Computed values

At the DFT-PBEsol level, BiO2 [C2/c, No. 15] (+3% biaxial strain in the (001) plane) shows a cell volume per atom of 14.5 Å³ per atom. When unstrained BiO2 (C2/c) is measured, the volume is 13.98 Å³/atom (diffraction).
At the SevenNet-0 (machine-learned potential) level, Cr7Ga [I4/mmm] shows a cell volume per atom of 12.0 Å³ per atom.
According to EAM (force field), CuPtZr4 [I422, No. 97] (-2% biaxial strain in the (100) plane) has a cell volume per atom of 19.5 Å³ per atom.
According to DFT-r2SCAN, Ga3Zn4MnY2 [P-4m2, No. 115] has a cell volume per atom of 18.1 Å³ per atom.